First-principles data

| compound | symmetry | case | method | remark | theoretical bandgap [eV] | experimental value |
|---|---|---|---|---|---|---|
| Sn3Nb2SSe9 | P3m1 | - | LDA | - | 0.00 | - |
| MgZnNa4Si2Se8 | No. 38 | at 3 GPa | HSE06 | - | 2.39 | - |
| Ni3Co4Ga | P4/mmm | - | BEEF-vdW | - | 0.00 | - |
| intermetallic NbRh3 | No. 194 | - | HISS+SOC | - | 0.00 | - |
| C6H4S4 | No. 2 | - | rVV10 | - | 1.55 | - |
| V2MoGe2 | P4/mbm | - | rVV10 | - | 0.00 | - |
| CdBiAsO5 | P-1 | +1.5% biaxial strain in the (001) plane | SG4 | - | 3.10 | - |
| CSe2 | P42/mnm | - | HSE06+D3 | doubtful: it relaxed to a cell whose proportions differ from the given one's by over 8% | 3.26 | - |
| copper silver molybdenum telluride CuAg3Mo2Te8 | No. 22 | +2% (010) biaxial strain, out-of-plane dimension fixed | GW (G0W0@r2SCAN) | - | 0.86 | - |
| AsS | No. 15 | at 3 GPa | HSE06+D3(BJ) | - | 1.93 | AsS (P21/c) at ambient pressure: band gap 2.4 eV (single crystal, photoconductivity threshold) |
| PtAlIn | P4/nmm | +1.5% uniaxial strain along [100] | r2SCAN | - | 0.00 | - |
| yttrium gallium aluminum nitride YGaAl2N4 | No. 12 | - | r2SCAN | - | 2.33 | - |